First-principles data

Calculations on orthorhombic K2ZnSn (Cmcm) with r²SCAN yield a convex hull distance ΔE_hull of 0.0 meV/atom, a cohesive energy of 1.86 eV atom⁻¹, a calculated density of 3.07 g/cm3 and a formation enthalpy with spin-orbit coupling of -0.252 eV atom⁻¹.
Calculations on orthorhombic La4Sb3O4 (Amm2) with r²SCAN yield a formation energy per atom of -2.7 eV atom⁻¹.
Calculations on monoclinic RbTmCl4 (C2/c) with r2SCAN+rVV10 yield an average Bader volume of Rb of 27.8 Å³, an average Bader volume of Tm of 14.1 Å³ and an average Bader volume of Cl of 33.5 Å³.
Calculations on TiIrZn2 (P21/m) with r²SCAN yield a Ti 3d PDOS at E_F (states/eV/Ti atom) of 0.75, an Ir 5d PDOS at E_F (states/eV/Ir atom) of 0.35 and a Zn 3d PDOS at E_F (states/eV/Zn atom) of 0.014.
With r2SCAN+rVV10, we obtain for triclinic C5H17N2NaO11P2 (P-1) a formation energy per atom of -1.0 eV atom⁻¹.
Calculations on cubic Cd4B6O13 (I-43m) with r²SCAN yield an effective mass of electrons of 0.58 m_0.
Calculations on triclinic CsPH2Cl8 (P-1) with r2SCAN+rVV10 yield a V_zz(Cs) of 3.20 ×10²¹ V/m², an asymmetry parameter of the electric field gradient at Cs of 0.19, a magnitude of e²qQ/h at the Cs site of 0.266 MHz, a frequency of the uppermost Cs NQR line of 0.057 MHz, a V_zz(P) of -0.89 ×10²¹ V/m² and an asymmetry parameter of the electric field gradient at P of 0.96.
Calculations on ZrGeCl6 (C2/m) with r2SCAN + spin-orbit coupling yield a SOC-corrected r2SCAN band gap of 2.59 eV.
With r²SCAN, we obtain for hexagonal Sc3Pd2Au3 (P-62m) a g(E_F) of 0.68 per eV per atom.
With r²SCAN, we obtain for rhombohedral VFe3Si4 (R3) a V_zz(V) of -1.12 ×10²¹ V/m², an asymmetry parameter of the electric field gradient at V of 0.59, a magnitude of e²qQ/h at the V site of 1.41 MHz, a frequency of the uppermost V NQR line of 0.291 MHz, a V_zz(Fe) of -1.42 ×10²¹ V/m² and an asymmetry parameter of the electric field gradient at Fe of 0.47.
Calculations on monoclinic C16H6S6 (C2/c) with r2SCAN+rVV10 shifted to the HSE06 gap yield a refractive index n (λ → ∞) of 2.30, an ion-clamped dielectric constant of 5.28, an index of refraction n for 589 nm light of 2.84, a long-wavelength birefringence of 1.013, a birefringence (λ = 589 nm) of 2.086 and a direct absorption onset at α = 1 μm⁻¹ of 2.31 eV.
Calculations on monoclinic AgCd2GaSe2S2 (Cm) with r2SCAN+rVV10 yield an elastic tensor component C44 of 16.5 GPa, an elastic tensor component C55 of 17.7 GPa, an elastic tensor component C66 of 11.7 GPa, an elastic tensor component C15 of 9.8 GPa, an elastic tensor component C25 of -2.8 GPa and an elastic tensor component C35 of -1.9 GPa.
Calculations on cubic TiSb (P213) with r²SCAN yield a formation energy per atom of -0.5 eV atom⁻¹. Measurements on TiSb (P63/mmc) find a formation enthalpy of -127 kJ/mol, or -0.656 eV per atom (give or take 0.025, at 298 K, by direct synthesis calorimetry).
Calculations on Cu2Se3S (Pm) with r²SCAN yield a K_0 of 75 GPa.
With r²SCAN, we obtain for monoclinic NbVWMo2 (P21/m) an elastic tensor component C44 of 119 GPa, an elastic tensor component C55 of 98.0 GPa, an elastic tensor component C66 of 79.3 GPa, an elastic tensor component C15 of 29.3 GPa, an elastic tensor component C25 of -21.7 GPa and an elastic tensor component C35 of -12.0 GPa.
With HSE06, we obtain for cubic CaCd3O4 (Pm-3m) a calculated E_gap of 1.2 eV.
Calculations on tetragonal Li2InAlTe4 (I-4) with HSE06 yield a calculated E_g (direct) of 2.73 eV, a calculated electronic band gap E_g with SOC included of 2.32 eV and a calculated E_g^dir (with SOC) of 2.46 eV.
With r²SCAN, we obtain for SrIrPdSi2 (I-4m2) a Sr 4d PDOS at E_F (states/eV/Sr atom) of 0.41, an Ir 5d PDOS at E_F (states/eV/Ir atom) of 0.82, a Pd 4d PDOS at E_F (states/eV/Pd atom) of 0.45 and a Si 3p PDOS at E_F (states/eV/Si atom) of 0.40.
Calculations on TlMn2InCl6 (C2/c) with r2SCAN+U+rVV10 yield an occupied In 5s band center relative to the valence band maximum of -1.87 eV, an In 5p orbital occupancy per atom of 0.8, a Cl 3p orbital occupancy per atom of 5.6 and an occupied Cl 3p band center relative to the valence band maximum of -2.92 eV.
With r²SCAN, we obtain for trigonal Zr6O (P-31c) a NN Zr–O separation of 2.28 Å.
With r²SCAN, we obtain for tetragonal LiThAsO (P4/nmm) a V_zz(Li) of -0.047 ×10²¹ V/m², an asymmetry parameter of the electric field gradient at Li of 0.00, a magnitude of e²qQ/h at the Li site of 0.045 MHz, a frequency of the uppermost Li NQR line of 0.023 MHz, a V_zz(Th) of 23.0 ×10²¹ V/m² and an asymmetry parameter of the electric field gradient at Th of 0.00.
With r²SCAN, we obtain for Sr2AgIn8 (P4/mmm) a mean atomic volume of 27 Å^3/atom.
Calculations on trigonal Rb3Mn2SnCl9 (P-3m1) with r2SCAN+U+rVV10 shifted to the HSE06 gap yield a refractive index n (λ → ∞) of 1.84, an ion-clamped dielectric constant of 3.38, an index of refraction n for 589 nm light of 1.89, a long-wavelength birefringence of 0.007, a birefringence (λ = 589 nm) of 0.006 and a V-number of 20.
Calculations on orthorhombic Ce2(CN2)NCl (Cmmm) with r²SCAN yield a N 2p orbital occupancy per atom of 3.8, an occupied N 2p band center relative to the valence band maximum of -4.91 eV, a Cl 3p orbital occupancy per atom of 5.5 and an occupied Cl 3p band center relative to the valence band maximum of -5.52 eV.